Simulation summary

vdW-DF-cx run on Sc2YAl3O9 (Cmmm) finished: computed direct band gap = 1.985 eV
GW (G0W0 from PBE) run on hexagonal AlN (P63/mmc), +1.5% uniaxial strain along [11-20] finished: computed direct band gap = 6.547 eV; vs lab value: AlN (F-43m): smallest direct gap 5.93 eV (film, spectroscopic ellipsometry)